With r2SCAN, we obtain for a Ba<sub>4</sub>ZnO(010) slab in Cmcm a work function Φ of 2.41 eV.
Calculations on the (110) surface of HfW in Pm-3m with r2SCAN yield a work function Φ of 4.33 eV.
With r2SCAN, we obtain for a MnBe<sub>2</sub>(20-21) slab in P6<sub>3</sub>/mmc a work function Φ of 4.64 eV.
Calculations on the (010) surface of RhSi in Pnma with r2SCAN yield a work function Φ of 4.82 eV.
Calculations on a Sc<sub>12</sub>Co<sub>6</sub>Al(301) slab in Im-3 with r2SCAN yield a work function Φ of 3.17 eV.
Calculations on the (100) surface of LuPd2Si in Pnma with r2SCAN yield a work function Φ of 3.11 eV.
With r2SCAN, we obtain for a MnCo<sub>5</sub>Ga<sub>4</sub>(10-14) slab in R-3m a work function Φ of 4.59 eV.
Calculations on a ScFe<sub>3</sub>Si<sub>2</sub>(11-20) slab in P6/mmm with r2SCAN yield a work function Φ of 3.99 eV.
Calculations on an In<sub>5</sub>Te<sub>3</sub>(221) slab in Cmcm with r²SCAN+rVV10 yield a work function Φ of 4.27 eV.
With r²SCAN+rVV10, we obtain for an ordered FeGe<sub>0.5</sub>Si<sub>0.5</sub>(102) slab in P4/mmm (non-spin-polarized) a work function Φ of 4.89 eV.
With r2SCAN, we obtain for a NbRhSb(101) slab in Pnma a work function Φ of 4.15 eV.
With r²SCAN+rVV10, we obtain for the (170) surface of NaAuIn2 in Cmcm a work function Φ of 3.56 eV.
With r2SCAN, we obtain for the (010) surface of Pr2Rh2Cu in C2/c a work function Φ of 3.19 eV.
Calculations on a Sr<sub>2</sub>Pt<sub>4</sub>As<sub>3</sub>(110) slab in I-4m2 with r2SCAN yield a work function Φ of 3.79 eV.
Measurements on the (111) surface of Ir (Fm-3m) find a work function of 5.76 eV (fcc, (111) face, listed as experimental). With r2SCAN, we obtain for an Ir(111) slab a work function Φ of 5.53 eV.
Calculations on the (112) surface of CaCu2Si2 in I4/mmm with r2SCAN yield a work function Φ of 4.28 eV.
With r2SCAN, we obtain for the (112) surface of SrPtIn4 in Cmcm a work function Φ of 3.77 eV.
With r2SCAN, we obtain for an anti-ThCr2Si2-type Gd<sub>2</sub>BiO<sub>2</sub>(001) slab a work function Φ of 5.32 eV.
With r2SCAN, we obtain for the (110) surface of Ba3Sn5 in Cmcm a work function Φ of 2.93 eV.
With PBEsol, we obtain for a LiY<sub>6</sub>Ni<sub>2</sub>(011) slab in Immm (non-spin-polarized) a work function Φ of 2.99 eV.
With r2SCAN, we obtain for a Ca<sub>3</sub>Zn(041) slab in Cmcm a work function Φ of 2.77 eV.
Calculations on the (110) surface of Na2Pd6B in Fm-3m with r2SCAN yield a work function Φ of 4.00 eV.
With r2SCAN, we obtain for a MoCo<sub>3</sub>(11-24) slab in P-6m2 a work function Φ of 4.03 eV.
With PBEsol, we obtain for the (113) surface of TiCuSiAs in P4/nmm a work function Φ of 4.58 eV.
With r2SCAN, we obtain for a CaTa<sub>2</sub>Al<sub>4</sub>(100) slab in I4/mmm a work function Φ of 4.30 eV.
When the (331) surface of Pt (Fm-3m) is measured, the work function is 5.12 eV ((331) face). With r2SCAN, we obtain for a Pt(331) slab a work function Φ of 5.41 eV.
With r2SCAN, we obtain for a Th<sub>5</sub>GeAs<sub>4</sub>(010) slab in Immm a work function Φ of 3.03 eV.
With PBEsol, we obtain for the cubic antiperovskite Ti3TlN(310) surface a work function Φ of 3.65 eV.
With r2SCAN, we obtain for a Nd<sub>2</sub>SnTe(100) slab in I4<sub>1</sub>/amd a work function Φ of 3.74 eV.
Calculations on a Ba<sub>2</sub>LaPt(001) slab in P4/nmm with r²SCAN+rVV10 yield a work function Φ of 2.56 eV.
With r2SCAN, we obtain for a Fe<sub>3</sub>Al<sub>2</sub>B<sub>2</sub>(111) slab in Cmmm a work function Φ of 4.75 eV.
With r2SCAN, we obtain for a V<sub>3</sub>N<sub>2</sub>(10-1) slab in C2/m a work function Φ of 3.51 eV.